{"formula": "CdCr2Se4 spinel", "observed": "volume 22.07 Å³/atom (diffraction)", "xc": "DFT-r2SCAN", "cell volume per atom [A^3/atom]": 23}
{"formula": "HfZr2Ti2N5", "sg": "R-3m", "xc": "SevenNet-l3i5 (machine-learned potential)", "cell volume per atom [A^3/atom]": 11}